- antiperovskite Sr₃SbN (space group Pm-3m, #221): r²SCAN+rVV10 mean electron mass 0.29 m_e
- LiAu3 (space group Pm-3m): PBEsol volume 16 Å³/atom; vs expt.: volume 15.68 Å³/atom (diffraction)
- InNi₃As (space group P-6m2, #187): PBEsol, Reuss's bound at 300 K Reuss bulk modulus at 300 K by PBEsol 141.9 GPa
- LaDyAl4 (space group F-43m): r2SCAN volume 21 Å³/atom